## defect chalcopyrite CdGa2Se4 (I-4)
DFT (PBE) results
mean electron mass: 0.14 m_e
experiment: electron mass 0.14 m_e (single crystal, 13 K, analysis of measured exciton spectra)

## lanthanum aluminum oxide (I4/mcm)
DFT (PBEsol) results
mean electron mass: 0.54 m_e

## Li2GeMoO6 (R-3), at 6 GPa
rSCAN results
remark: doubtful
mean electron mass: 1.57 m_e

## W3MoS2Se6 (Pm), +1.5% uniaxial strain along [010]
PBE+D3(BJ) results
remark: doubtful
mean electron mass: 0.72 m_e